DFT results

| crystal | symmetry | system | observed | functional | result |
|---|---|---|---|---|---|
| NiFe2Co | I4/mmm | - | - | DFT-PBEsol | average v_F 2.732 10⁵ m/s; largest local spin magnetic moment μ_spin 2.505 μB; direction-averaged ω_p 5.863 eV; Drude plasma frequency for light polarized in the basal plane 6.128 eV; unscreened plasma frequency along c 5.293 eV; (ρλ)_avg over directions 6.508 10⁻¹⁶ Ω m² |
| InZn2AgTe4 | I-42m, No. 121 | - | - | DFT-PBEsol | volume 30.4 Å3/atom |
| SnSrRb2IBr5 | Pmmm, No. 47 | under an applied pressure of 1 GPa | - | DFT-PBEsol | lattice parameter along the a axis 5.714 Å; b 6.007 Å; lattice constant c 11.47 Å; volumetric mass density 3.811 g/cm3; average nearest-neighbor distance 3.090 Å; shortest Rb–neighbor distance in the first coordination shell 3.930 Å |
| tungsten(II) oxide (WO) | Pm-3m, No. 221 | - | - | DFT-PBEsol | computed VBM–CBM gap 0.00 eV |
| Fe2Sr3O5 | Immm, No. 71 | - | ordered moment 2.76 μB (for Fe, at 1.4 K, by neutron diffraction, on a powder) | DFT (LDA) | electronic DOS in a window of about ±0.2 eV centered on the Fermi energy 0.487 states/eV per atom; spin polarisation of the electronic states near the Fermi level -69.19 %; largest local spin magnetic moment μ_spin 2.296 μB |
| LuYO3 | P3m1, No. 156 | using the LaLuO3 cell parameters | - | DFT-PBE | lowest optical-branch frequency at the BZ center (negative for an imaginary mode) 92.46 cm⁻¹; direction-averaged optical dielectric constant 4.361; polarization-averaged long-wavelength refractive index 2.088; birefringence (n_e − n_o) -0.029 |
| Te8O | C2, No. 5 | - | - | DFT-PBE | volume 31.8 Å3/atom |
| InSbNi2O6 | R3 | +1% biaxial strain in the (0001) plane | unstrained InSbNi2O6 (ordered corundum derivative (Ni3TeO6 type), R3): a = 5.216, c = 14.014 Å (powder, hexagonal setting, quoted from earlier experiment) | DFT-PBEsol | lattice parameter along the a axis 5.255 Å; lattice constant c 13.81 Å; volumetric mass density 6.785 g/cm3; average nearest-neighbor distance 2.027 Å; shortest O–neighbor distance in the first coordination shell 2.008 Å; longest O bond length in the first coordination shell 2.276 Å |
| Li4Au2AlPb | R3m | - | - | DFT-PBEsol | formation energy -0.46 eV per atom |
| molybdenum (Mo) | Im-3m, No. 229 | - | shear modulus 125.6 GPa, Young's modulus 324 GPa (bcc, 298 K), C11 460 GPa (bcc), C12 176 GPa (bcc, single crystal, 298 K) | revTPSS | electronic DOS in a window of about ±0.2 eV centered on the Fermi energy 0.598 states/eV per atom; average v_F 8.071 10⁵ m/s; G_H 134.1 GPa; isotropic Young's modulus in the Voigt–Reuss–Hill (VRH) scheme 347.7 GPa; stiffness matrix element C11 500.1 GPa; stiffness matrix element C12 176.4 GPa |
| indium(II) telluride (InTe) | Fm-3m, No. 225 | under an applied pressure of 4.5 GPa | - | DFT-PBE | electronic DOS in a window of about ±0.2 eV centered on the Fermi energy 0.444 states/eV per atom |
| AlGaNSb | Pc | +1.5% uniaxial strain along [001], other dimensions held | - | DFT-PBE | average nearest-neighbor distance 2.123 Å; shortest N–neighbor distance in the first coordination shell 1.907 Å; longest N bond length in the first coordination shell 2.187 Å |
| shandite-type Sn2Ni3S2 | - | biaxial ε_∥ = +2%, (11-20) plane | - | DFT-r2SCAN | electronic DOS in a window of about ±0.2 eV centered on the Fermi energy 0.466 states/eV per atom |
| Ga2NAs | P3m1 | - | - | DFT-PBEsol | formation energy -0.11 eV per atom |
| In3Lu | Pm-3m, No. 221 | biaxial ε_∥ = -3.6%, (001) plane | unstrained In3Lu (Pm-3m): volume 23.59 Å³/atom (diffraction) | rev-vdW-DF2 | volume 22.8 Å3/atom |
| CoPdSi4 | R-3m | - | - | DFT-r2SCAN | volume 14.1 Å3/atom |
| defect chalcopyrite Al2CdTe4 | I-4, No. 82 | - | - | DFT-r2SCAN | volume 33.0 Å3/atom |
| silver tetrafluoroaurate (AgAuF4) | I4/mcm, No. 140 | biaxial ε_∥ = -1%, (001) plane | - | vdW-DF-cx | computed lowest direct bandgap 0.664 eV |
| wurtzite indium monoarsenide | - | - | a = 4.274 Å (wurtzite); InAs (cubic, F-43m): density 5.67 g/cm³ (298 K) | DFT-PBEsol | volumetric mass density 5.576 g/cm3; average nearest-neighbor distance 2.635 Å; lattice parameter along the a axis 4.298 Å; lattice constant c 7.063 Å; minimum In–neighbor distance d_min 2.635 Å |
| ordered Cd0.5Zn0.5Te | P3m1, No. 156 | - | - | PET-OMat-S+D3(BJ) (machine-learned potential) | volume 31.4 Å3/atom |
| Sn2InCuO6 | Amm2, No. 38 | - | - | SevenNet-0 (machine-learned potential) | volume 13.7 Å3/atom |
| In3Au3Hf2 | Amm2, No. 38 | - | - | DFT-PBE | volume 20.5 Å3/atom |
| AlIn2YN4 | P2/m, No. 10 | - | - | DFT (LDA) | computed lowest direct bandgap 0.967 eV |
| GaAgCs2F6 | Fm-3m, No. 225 | - | - | mBJ | computed lowest direct bandgap 4.830 eV |